DFT results

GGA-PBE run on Ba₂ZrRuO₆ (Fm-3m), -1% (001) biaxial strain finished: volume = 14 Å³/atom
PBE+D3(BJ) run on ordered GaTe₀.₂₅Se₀.₇₅ (P3m1) finished: volume = 26 Å³/atom
GGA-PBE run on Al3InN4 (P-43m) finished: volume = 12 Å³/atom
PBE+D3(BJ) run on TaPtSe4 (P2/m), at 6 GPa finished: volume = 20 Å³/atom
PET-OMat-S (machine-learned potential) run on InAlPSb (Pmm2), +1% (001) biaxial strain finished: volume = 28 Å³/atom
r²SCAN run on ordered Ge₀.₁₂₅Si₀.₈₇₅ (R3) finished: volume = 19 Å³/atom
SevenNet-l3i5 (machine-learned potential) run on SnZrO₃ (Pm-3m), optimization started from an orthorhombic Pmmm cell finished: volume = 15 Å³/atom
GGA-PBEsol run on BaPbZr₂O₆ (P4/mmm) finished: volume = 14 Å³/atom
MACE-MPA-0 (machine-learned potential) run on HfGeO4 (Cmmm), -1.6% biaxial strain in the (010) plane finished: volume = 11 Å³/atom; vs expt.: unstrained HfGeO4 (I41/a): volume 10.34 Å³/atom (diffraction)
GGA-PBE run on ordered CoGe₀.₂₅Si₀.₇₅ (R3) finished: volume = 11 Å³/atom
MACE-MPA-0 (machine-learned potential) run on Sr₂NbSnO₆ (I4/m) finished: volume = 14 Å³/atom
PBE+D3(BJ) run on AlAsS₂Se₂ (P-4) finished: volume = 26 Å³/atom
GGA-PBE run on 10H-ZnS, input structure: variant 1 in space group P63mc finished: volume = 20 Å³/atom; vs expt.: volume 19.76 Å³/atom (10-layer polytype, diffraction)
GGA-PBE run on Pb₂SiO₄ (I4/mmm) finished: volume = 13 Å³/atom; vs expt.: Pb2SiO4 (C2): volume 16.01 Å³/atom (diffraction)
PBE+D3 run on CdSn₂ZnO₄ (I4mm) finished: volume = 18 Å³/atom
PBE+D3(BJ) run on ordered GeS₁.₅Se₀.₅ (P3m1) finished: volume = 20 Å³/atom
GGA-PBE run on Ba2BiTaO6 (P4/mmm) finished: volume = 16 Å³/atom
GGA-PBEsol run on In3Ga4P7 (R3m) finished: volume = 22 Å³/atom
PET-OMAD-S (machine-learned potential) run on Sn₂SiC (Cm) finished: volume = 21 Å³/atom
GGA-PBE run on TaWRu (P3m1) finished: volume = 16 Å³/atom
GGA-PBEsol run on trigonal Cs₃Sb₂Cl₉ (P321), at a pressure of 4 GPa finished: volume = 27 Å³/atom; vs expt.: Cs3Sb2Cl9 (P321) at ambient pressure: volume 33.68 Å³/atom (diffraction)
revPBE run on Cd₂HgSe₃ (I-4m2) finished: volume = 31 Å³/atom
DFT-LDA run on WC-type NbN finished: volume = 10 Å³/atom; vs expt.: volume 10.44 Å³/atom (diffraction)
optB88-vdW run on ordered Sc₂Se₀.₅Te₂.₅ (R-3m) finished: volume = 29 Å³/atom